{"formula": "PrNHCl", "sg": "P63mc", "xc": "hybrid DFT (HSE06)", "remark": "4f levels left out", "calculated bandgap [eV]": 4.81}
{"formula": "Sc2SeO6", "sg": "P212121", "xc": "DD-RSH-CAM with spin-orbit coupling", "calculated bandgap [eV]": 5.95}
{"formula": "NbSe2", "sg": "P63mc", "xc": "vdW-DF3-opt2", "calculated bandgap [eV]": 0.00, "expt.": "NbSe2 (trigonal prismatic polymorph): band gap 0 eV (a metal, no gap)"}
{"formula": "BaTa2O6", "sg": "Pbam", "xc": "hybrid DFT (HSE06)", "calculated bandgap [eV]": 4.47, "expt.": "BaTa2O6 (orthorhombic): band gap 4.1 eV"}
{"formula": "orthorhombic Sb2S3", "xc": "TASK", "calculated bandgap [eV]": 1.83, "expt.": "band gap 1.72 eV (stibnite)"}
{"formula": "LiBeAs", "sg": "F-43m", "xc": "r2SCANh", "calculated bandgap [eV]": 1.75}
{"formula": "Bi2InSe4", "sg": "R-3m", "xc": "r2SCAN+rVV10", "calculated bandgap [eV]": 0.00}
{"formula": "ilmenite-type MgSnO3", "sg": "R-3", "xc": "hybrid DFT (HSE06)", "calculated bandgap [eV]": 4.51, "expt.": "MgSnO3 (phase not stated): optical gap 3.38 eV (film, direct allowed, spray-deposited from 1:1 Mg:Sn solution, annealed at 500 C, Tauc plot)"}
{"formula": "orthorhombic CdSnO3", "xc": "r2SCAN+rVV10", "calculated bandgap [eV]": 1.66, "expt.": "optical gap 3.0 eV (at an unstated temperature)"}
{"formula": "Er3Co2Ge4", "sg": "C2/m", "xc": "DFT (r2SCAN)", "remark": "4f levels left out", "calculated bandgap [eV]": 0.00}
{"formula": "InHf4N3", "sg": "R3m", "xc": "DFT (r2SCAN)", "calculated bandgap [eV]": 0.00}
{"formula": "Ruddlesden–Popper Sr3Zr2O7", "sg": "Cmc21", "xc": "DD-RSH-CAM with spin-orbit coupling", "calculated bandgap [eV]": 6.76}
{"formula": "Tl6TeS2", "sg": "P31m", "xc": "DD-r2SCANH with spin-orbit coupling", "calculated bandgap [eV]": 1.06}
{"formula": "Ga2Te2S", "sg": "Cc", "xc": "hybrid DFT (HSE06)", "calculated bandgap [eV]": 2.36}
{"formula": "delafossite CuScO2", "sg": "R-3m", "xc": "hybrid DFT (HSE06)", "calculated bandgap [eV]": 3.60, "expt.": "optical gap 3.88 eV (3-layer polytype, powder, UV-vis absorption spectra)"}
{"formula": "La2PtO4", "sg": "Cmce", "xc": "hybrid DFT (HSE06)", "calculated bandgap [eV]": 1.95}
{"formula": "1T-SnSe2", "sg": "P-3m1", "xc": "hybrid DFT (HSE06)", "calculated bandgap [eV]": 1.30, "expt.": "band gap 1.03 eV (CdI2 type, single crystal, 77 K, indirect, forbidden transitions, phonon energy ignored, optical absorption edge)"}
{"formula": "SiS", "sg": "Pnma", "xc": "r2SCAN+D4", "calculated bandgap [eV]": 0.00}
{"formula": "BiCuOSe", "sg": "P4/nmm", "xc": "hybrid DFT (HSE06)", "calculated bandgap [eV]": 1.13, "expt.": "band gap 0.8 eV (ZrCuSiAs type)"}
{"formula": "Cu2MgGeTe4", "sg": "I-42m", "xc": "hybrid DFT (HSE06)", "calculated bandgap [eV]": 0.86}
{"formula": "LiScS2", "sg": "R-3m", "xc": "hybrid DFT (HSE06)", "calculated bandgap [eV]": 2.52}
{"formula": "Sr5Sn2P6", "sg": "Pbam", "xc": "evGW0", "calculated bandgap [eV]": 1.35}
{"formula": "SnB4O7", "sg": "Pmn21", "xc": "hybrid DFT (HSE06)", "calculated bandgap [eV]": 4.77}
{"formula": "HfVBr6", "sg": "R3", "xc": "r2SCAN+U", "calculated bandgap [eV]": 2.23}
{"formula": "LiGeSbSe3", "sg": "P1", "xc": "hybrid DFT (HSE06)", "calculated bandgap [eV]": 0.76}
{"formula": "GdIrGe", "sg": "Pnma", "xc": "DFT (r2SCAN)", "calculated bandgap [eV]": 0.00}
{"formula": "Mo9O26", "sg": "P2/c", "xc": "r2SCAN+U", "calculated bandgap [eV]": 0.32}
{"formula": "Sn2P2Se6", "sg": "Pc", "xc": "hybrid DFT (HSE06)", "calculated bandgap [eV]": 2.00, "expt.": "band gap 2.0 eV (77 K)"}
{"formula": "m-ZrO2", "xc": "TASK", "calculated bandgap [eV]": 4.91, "expt.": "band gap 5.5 eV"}
{"formula": "Ca2P6O17", "sg": "P21", "xc": "r2SCAN+rVV10", "calculated bandgap [eV]": 6.36}
{"formula": "NdTm3S6", "sg": "P21/m", "xc": "hybrid DFT (HSE06)", "remark": "4f levels left out", "calculated bandgap [eV]": 1.79}
{"formula": "CdGaSbS", "sg": "R3m", "xc": "hybrid DFT (HSE06)", "calculated bandgap [eV]": 0.86}